First-principles data

compound & symmetry & system & functional & remark & computed E$_{gap}$ [eV] & observed \\
\hline
tetragonal GaPt$_{5}$Zn$_{4}$ (101) & P4/mmm & 8.4 Å film & r2SCAN & - & 0.0 & - \\
MgLaCu2Ga2 & P-3m1 & (11-20) surface, 8.5 Å film & HISS & - & 0.0 & - \\
Ti2VC & P63/mmc & (11-20) surface, 7.3 Å film & HSE06 & - & 0.0 & - \\
Cd2ZnSe3 & Cmc21 & (110) surface, 8.2 Å film & HSE06 & - & 2.6 & bulk Cd2ZnSe3 (alloy, P63mc): band gap = 1.99 eV (295 K, photoluminescence) \\
monoclinic AsP & C2/m & ultrathin sheet, 3 layers & rVV10 & - & 0.4 & bulk P0.5As0.5 (alloy, Cmce): band gap = 0.26 eV (absorption edge from polarised infrared reflection) \\
tetragonal Cs$_{4}$O$_{4}$Ru (001) & I4/m & 5.9 Å film & r2SCAN & not the ground state & 0.8 & - \\
cubic Cs$_{2}$F$_{6}$NaTi (110) & Fm$\bar{3}$m & 12.3 Å film & HSE06 & - & 2.7 & - \\
orthorhombic GeKRbZn & Amm2 & - & vdW-DF2 & doubtful: the gap is so narrow that the bands may be crossed or inverted & 0.0 & - \\